Calculated properties

| Compound | Space group | experiment | Method | Result |
|---|---|---|---|---|
| AlB2-type manganese diboride | - | ordered moment 2.6 μB (powder, for Mn, neutron diffraction) | LDA | spin moment of Mn 1.86 μB |
| LaPdBi | F-43m | a = 6.82 Å | optB88-vdW | lattice constant a 6.944 Å |